[LDA] monoclinic Zr3NbMo2N6 (No. 8): density of states within about 0.4 eV of the Fermi level = 0.269 states/eV per atom
[rev-vdW-DF2] ReSSe (P-6m2) (remark: without LO-TO splitting): highest zone-center phonon frequency = 341 cm-1
[PBE] monoclinic Ti2InCN2 (No. 8), uniaxial strain ∥ [100]: +2%: longest distance from C to its first shell of neighbours = 2.298 Å, mean transverse strain = -0.564 %
[PW91] tetragonal Na2Mg2CS (No. 99), +1.5% (001) biaxial strain: mean electron effective mass = 0.18 m_e
[PBEsol] trigonal Si3C (No. 156): density of states within about 0.4 eV of the Fermi level = 0.223 states/eV per atom
[PBE] tetragonal Sc2PN (No. 123): density of states within about 0.2 eV of the Fermi level = 0.079 states/eV per atom, shear modulus (Hill average) = 90.93 GPa, Young's modulus (Hill average) = 219.2 GPa, elastic constant C11 = 240.8 GPa, elastic constant C12 = 73.10 GPa, elastic constant C13 = 56.22 GPa
[LDA] rhombohedral Hf2RuNiSi2 (No. 166): formation energy = -0.41 eV/atom
[PBEsol] trigonal InPO4 (No. 152): elastic constant C33 = 63.00 GPa, elastic constant C44 = 10.41 GPa, Poisson's ratio (Hill average) = 0.269, longitudinal speed of sound in a polycrystal = 2.802 km/s, transverse speed of sound in a polycrystal = 1.575 km/s, elastic Debye temperature = 216.2 K
[PET-OMAD-S (machine-learned potential)] rhombohedral LaScO3 (No. 167), at 2 GPa: volume = 13.2 Å³/atom; vs expt.: LaScO3 (Pnma) at ambient pressure: volume = 13.31 Å³/atom (diffraction)
[r²SCAN] tetragonal SnZnSSe (No. 123): volume = 21.6 Å³/atom
[PBE] tetragonal HfTiS4 (No. 115): formation energy = -1.11 eV/atom
[PBEsol] rhombohedral InGaMgO4 (No. 160), uniaxial strain ∥ [0001]: -0.5%: mean transverse strain = 0.154 %
[PBEsol] orthorhombic SnSiO4 (No. 65), Pm ordering, 67% unlike pairs: computed band gap = 2.11 eV
[MACE-MPA-0 (machine-learned potential)] rhombohedral Ge5Si3C2 (No. 160), (0001) in-plane biaxial strain of +3%, no out-of-plane cell relaxation: energy relative to the unstrained cell = 17.40 meV/atom, mean in-plane stress, positive in tension = 4.920 GPa
[PET-OMat-S (machine-learned potential)] tetragonal Ge2SSe (No. 123): shear modulus (Hill average) = 34.25 GPa, Young's modulus (Hill average) = 88.06 GPa, elastic constant C11 = 110.8 GPa, elastic constant C12 = 70.23 GPa, elastic constant C13 = 23.38 GPa, elastic constant C33 = 160.3 GPa
[HSE06@PBE] ZnS (P63/mmc): computed smallest direct gap = 3.016 eV; vs expt.: ZnS (zincblende, F-43m): band gap = 3.54 eV (300 K, direct)